First-principles data

MnNiCu2 (I4/mmm, #139), Fe substituting for Mn (Fe_Mn), 1 in 9 by PBEsol => energy of substitution 0.20 eV
Ta5Nb2Co6 (R-3m), (10-11) surface, 8.4 Å film by r²SCAN => near-Fermi-level density of states (DOS, window half-width ≈ 0.2 eV) 1.204 states/eV per atom
Ti2CPb (C2/m, #12) by HSE12s => calculated electronic band gap 0.00 eV
diaboleite (H4Pb2CuO4Cl2), S substituting for Cl (S_Cl) (1-fold site), 1 in 4 by HSE06 => energy of substitution 2.94 eV
CoNi (Pnma, #62), (100) surface, 8.5 Å film by r²SCAN => mean nearest-neighbour (NN) spacing 2.402 Å, slab thickness d between the centres of the outermost atoms 6.811 Å, shortest interatomic distance 2.380 Å
KRbCdSiS4 (I222) by PBEsol => average volume per atom 24.5 Å^3/atom
Ir2NiGe4 (C2/m, #12) by r²SCAN => length of lattice vector a 11.65 Å, b-axis lattice constant 3.585 Å, c 6.158 Å, calculated density 10.50 g/cm³, mean nearest-neighbour (NN) spacing 2.389 Å, conventional unit cell angle β 115.5 degrees
V15Ru (Pm-3m, #221), neutral vacant vanadium site (Va_V) (site 4 of 4), 32-atom cell, Ru-rich by HSE06 (remark: doubtful: it includes the strain energy of another functional's geometry) => energy of formation 2.60 eV
Ir5Rh4Co (P4/mmm, #123), (110) surface, 7.6 Å film by PBEsol => net magnetic moment μ 0.18 μ_B/atom
ScCu5 (P6/mmm, #191) by PBEsol => incompressibility 137 GPa
Be4Si3GeP2Sb2As4 (P1, #1) by r²SCAN => average volume per atom 19.9 Å^3/atom
Ta3B4 (Immm, #71), Mo substituting for Ta (Mo_Ta) (12-fold site), 1 in 15 by TM (remark: doubtful: it includes the strain energy of another functional's geometry) => energy of substitution 1.23 eV
Mg2Cd3S5 (I-4m2, #119), (100) surface, 6.1 Å film by HSE06 => mean nearest-neighbour (NN) spacing 2.444 Å, slab thickness d between the centres of the outermost atoms 4.396 Å, shortest interatomic distance 2.368 Å
MnFePt2Ni12 (P4/mmm, #123), Zn substituting for Ni (Zn_Ni) (next to 2 Mn, 8 Ni and 2 Pt), 1 in 24 by PBEsol => near-Fermi-level density of states (DOS, window half-width ≈ 0.4 eV) 1.266 states/eV per atom, degree of spin polarisation around EF -37.51 %, net spin magnetic moment per cell 26.91 μB, maximum local spin moment 3.232 μB
HfSeH2 (R3m, #160), neutral vacant H site (Vac_H) (site 1 of 2), 32-atom cell by PBEsol => calculated HOMO-LUMO gap 0.000 eV
Sn2Ge2S6SeTe (Cm) by PET-OMat-S (machine-learned potential) => incompressibility 40 GPa
Sc4NiCu2Ga (R-3m, #166) by r²SCAN+rVV10 => near-Fermi-level density of states (DOS, window half-width ≈ 0.4 eV) 0.640 states/eV per atom
Nb4Mn4Ru4AlGa3 (P-43m, #215) by r²SCAN => net magnetic moment μ 0.25 μ_B/atom
θ-TaN, Cl substituting for N (Cl_N), 1 in 18 by PBEsol => near-Fermi-level density of states (DOS, window half-width ≈ 0.4 eV) 0.152 states/eV per atom
Ba2TbSbO6 (Fm-3m, #225) by PBEsol => average volume per atom 15.0 Å^3/atom; vs expt.: volume = 15.09 Å³/atom (diffraction)
V2O5 (P-1) by HSE06 => calculated maximum gap around the Fermi energy 3.232 eV, calculated HOMO-LUMO gap 3.232 eV; vs expt.: V2O5 (Pmmn): band gap = 2.06 eV (powder, diffuse reflectance)
Ti4NbNi3Ge4 (Pm, #6), Cu substituting for Ni (Cu_Ni) (3-fold site), 1 in 6 by MS0 (remark: doubtful: it includes the strain energy of another functional's geometry) => energy of substitution 0.47 eV
NbVI6 (P-31m, #162) by rVV10 (remark: doubtful: the moment doesn't fit the electron count, so bands are partly filled on this k-mesh) => near-Fermi-level density of states (DOS, window half-width ≈ 0.4 eV) 0.677 states/eV per atom, degree of spin polarisation around EF 60.59 %, maximum local spin moment 2.207 μB
Sc2RuBi (P4/mmm, #123), (110) surface, 4.6 Å film by r²SCAN+SOC => near-Fermi-level density of states (DOS, window half-width ≈ 0.2 eV) 0.720 states/eV per atom
Cd2Zn3S4Se (Imm2) by LDA => calculated Eg^dir 1.188 eV
ZrRh3Ge2 (P63/mmc, #194), (10-10) surface, 11.0 Å film by r²SCAN => vacuum work function 4.61 eV
SbSeCl (R-3m, #166), two-dimensional crystal, 2 layers by PBEsol+D3(BJ) => CBM effective mass 0.17 m0
Hf6FeNi (I4/mmm) by r²SCAN => length of lattice vector a 4.493 Å, c 14.85 Å, calculated density 13.13 g/cm³, mean nearest-neighbour (NN) spacing 2.828 Å, shortest interatomic distance 2.736 Å
akimotoite (MgSiO3) (R-3), W substituting for Si, 1 in 8 by PBEsol => energy of substitution 5.11 eV
Ru2Ir3Zn (P4/mmm, #123) by r²SCAN+SOC => average volume per atom 13.9 Å^3/atom
Cs2ThH2S4 (P-1) by HISS => calculated maximum gap around the Fermi energy 3.939 eV, calculated HOMO-LUMO gap 3.939 eV
Zn4SSe3 (P-43m, #215), neutral vacant S site (Vac_S), 32-atom cell by PBEsol => calculated maximum gap around the Fermi energy 1.862 eV, calculated HOMO-LUMO gap 1.862 eV